[HSE06] In2GaPAs2 (P3m1), (11-20) slab, 8.4 Å thick film: IP = 5.45 eV
[r²SCAN] Cs2SnI6 (Fm-3m), (111) slab, 7.0 Å thick film: IP = 6.06 eV; vs experiment: Cs2SnI6 (Fm-3m): ionisation energy = 5.94 eV (powder, 300 K, UPS)